First-principles data

CdCN2 [R-3m], -1.5% biaxial strain in the (11-20) plane | DFT-r2SCAN | lattice constant c: 14.37 Å | density: 4.810 g/cm³ | mean distance to the nearest neighbour: 1.508 Å | shortest distance from Cd to its first shell of neighbours: 2.345 Å | longest distance from Cd to its first shell of neighbours: 2.374 Å | strain normal to the (11-20) plane: 1.876 %; vs observed: unstrained CdCN2 (R-3m): a = 3.532, c = 14.555 Å (diffraction)
corundum-type indium sulphide, (101̄0) plane strained biaxially by +1% | DFT-HSE06 | lattice constant c: 17.84 Å | density: 4.840 g/cm³ | mean distance to the nearest neighbour: 2.562 Å | shortest distance from In to its first shell of neighbours: 2.558 Å | longest distance from In to its first shell of neighbours: 2.733 Å | strain normal to the (10-10) plane: -0.953 %; vs observed: unstrained In2S3 (R-3c): a = 6.561, c = 17.57 Å (diffraction); unstrained In2S3 (β, I41/amd): density = 4.63 g/cm³ (300 K)
kesterite Cu₂ZnGeTe₄, (110) plane strained biaxially by -0.5% | DFT-r2SCAN | lattice constant c: 11.93 Å | density: 5.960 g/cm³ | mean distance to the nearest neighbour: 2.573 Å | shortest distance from Zn to its first shell of neighbours: 2.629 Å | longest distance from Zn to its first shell of neighbours: 2.633 Å | strain normal to the (110) plane: 0.351 %; vs observed: unstrained Cu2ZnGeTe4 (stannite, I-42m): density = 6.067 g/cm³ (300 K, X-ray)
rhombohedral graphite (carbon) [R3̄m, rhombohedral], [112̄0] axis strained uniaxially by +1% | r2SCAN+rVV10 | lattice constant c: 10.04 Å | density: 2.265 g/cm³ | mean distance to the nearest neighbour: 1.418 Å | shortest distance from C to its first shell of neighbours: 1.418 Å | longest distance from C to its first shell of neighbours: 1.427 Å | mean transverse strain: -0.038 %; vs observed: unstrained C (graphite, P63/mmc): density = 2.2 g/cm³ (293 K, average); unstrained C (graphite, rhombohedral, R-3m): a = 2.456, c = 10.044 Å (hexagonal axes)
K₄IBrCl₂F₄ [Amm2, orthorhombic], (001) plane strained biaxially by -1.5% | DFT-r2SCAN (remark: doubtful: two programs disagree under PBEsol) | lattice constant c: 20.13 Å | longest distance from Cl to its first shell of neighbours: 2.675 Å | strain normal to the (001) plane: 2.194 %
YAuO₂ [R3̄m, rhombohedral] | DFT-PBEsol (remark: doubtful) | lattice constant c: 17.93 Å | mean distance to the nearest neighbour: 2.070 Å | mean distance from O to its nearest neighbour: 2.005 Å
CaMo₂O₄ [I4₁/amd, tetragonal], [100] axis strained uniaxially by +3.6% | DFT-HSE06 | lattice constant c: 7.247 Å | density: 5.703 g/cm³ | mean distance to the nearest neighbour: 2.136 Å | shortest distance from Mo to its first shell of neighbours: 2.114 Å | longest distance from Mo to its first shell of neighbours: 2.171 Å | mean transverse strain: -1.091 %
Sr₄Te₃ [R3̄m, rhombohedral], [112̄0] axis strained uniaxially by +1% | DFT-r2SCAN | lattice constant c: 45.93 Å | density: 4.174 g/cm³ | mean distance to the nearest neighbour: 3.332 Å | shortest distance from Te to its first shell of neighbours: 3.325 Å | longest distance from Te to its first shell of neighbours: 3.353 Å | mean transverse strain: -0.256 %
Zn3S2Se [I-4m2], -0.5% biaxial strain in the (100) plane | DFT-r2SCAN | lattice constant c: 16.36 Å | density: 4.593 g/cm³ | mean distance to the nearest neighbour: 2.353 Å | shortest distance from Se to its first shell of neighbours: 2.424 Å | longest distance from Se to its first shell of neighbours: 2.426 Å | strain normal to the (100) plane: 0.379 %
Cs₂K₂OI₂ [I4/mmm, tetragonal] | DFT-HSE06 (remark: doubtful: two programs disagree under PBEsol) | lattice constant c: 18.95 Å
Pb4SiGe3 [P3m1], -2.25% biaxial strain in the (10-10) plane | DFT-r2SCAN | lattice constant c: 14.32 Å | density: 7.339 g/cm³ | mean distance to the nearest neighbour: 2.626 Å | shortest distance from Ge to its first shell of neighbours: 2.401 Å | longest distance from Ge to its first shell of neighbours: 2.724 Å | strain normal to the (10-10) plane: 1.498 %
Li2NiO2 [R-3m] | DFT-PBEsol (remark: doubtful) | lattice constant c: 19.37 Å